Benchmark for P3-NaVS2

Lattice constant c: calculated: DFT-PBE 20.02 Å | expt.: 21.02 Å (diffraction)
Lattice constant a: calculated: DFT-PBE 3.57 Å | expt.: 3.346 Å (diffraction)
Volume: calculated: MACE-MPA-0 (machine-learned potential) 18.16 Å³/atom; DFT-PBEsol 17.66 Å³/atom; DFT-PBE 18.41 Å³/atom; DFT-r2SCAN 18.17 Å³/atom | expt.: 16.98 Å³/atom (diffraction)